Calculated properties

Task: estimate the PET-MAD-S 1.6 (machine-learned potential) result for ZrTi$_2$N$_3$ (P-3m1) (+3% biaxial strain parallel to (0001)).
Answer: volume per atom 10.8 Å³/atom

Q: What does PET-OMAD-S (machine-learned potential) give for Ru$_2$PtPdSi$_8$ (R3m) (at p = 6 GPa)?
A: The volume per atom is 14.7 Å³/atom.

Task: estimate the GGA-PBEsol result for BaMnPAs (I4/mmm).
Answer: volume per atom 22.2 Å³/atom

Q: What does GGA-PBEsol give for Co (Fm-3m)?
A: The volume per atom is 10.3 Å³/atom.
Measurements on it find a volume of 11.13 Å³/atom (diffraction).

Q: What does r²SCAN give for Na$_4$CuPdF$_8$ (P-1) (-0.8% biaxial strain parallel to (100))?
A: The volume per atom is 12.4 Å³/atom.

Task: estimate the DFT-LDA result for Sn$_2$SeH$_2$ (C2/m).
Answer: volume per atom 19.1 Å³/atom

Task: estimate the r²SCAN result for SnSi$_5$N$_8$ (Pm).
Answer: volume per atom 11.3 Å³/atom

Task: estimate the PET-OMat-S (machine-learned potential) result for Hg$_5$Zn$_3$SSe$_7$ (R3m).
Answer: volume per atom 27.5 Å³/atom

Q: What does DFT-LDA give for MoPtTe$_4$ (P-6m2)?
A: The volume per atom is 24.1 Å³/atom.

Q: What does PET-OMAD-S (machine-learned potential) give for niobium mononitride (NbN) (I4$_1$md) (-0.75% biaxial strain parallel to (001))?
A: The volume per atom is 10.6 Å³/atom.
Experiment gives unstrained NbN (Fm-3m) a volume of 10.47 Å³/atom (diffraction).

Q: What does PET-MAD-S 1.6 (machine-learned potential) give for MgHfZr$_2$ (Pmm2)?
A: The volume per atom is 22.5 Å³/atom.

Task: estimate the r²SCAN result for TaNb$_2$W$_3$ (P1).
Answer: volume per atom 16.8 Å³/atom

Task: estimate the PET-OMat-S (machine-learned potential) result for CuNbO$_3$ (R-3c) (at p = 6 GPa).
Answer: volume per atom 11.1 Å³/atom
As measured, CuNbO3 (C2/m) at ambient pressure has a volume of 13.54 Å³/atom (diffraction).

Q: What does AM05 give for rhenium ditelluride (ReTe$_2$) (Pa-3)?
A: The volume per atom is 22.5 Å³/atom.

Task: estimate the PET-OMat-S (machine-learned potential) result for Cu2InGaO4 (P-3m1) (+1.6% biaxial strain in the (10-10) plane).
Answer: volume per atom 13.0 Å³/atom

Q: What does GGA-PBE give for HfVOs$_4$ (P6$_3$/mmc)?
A: The volume per atom is 16.1 Å³/atom.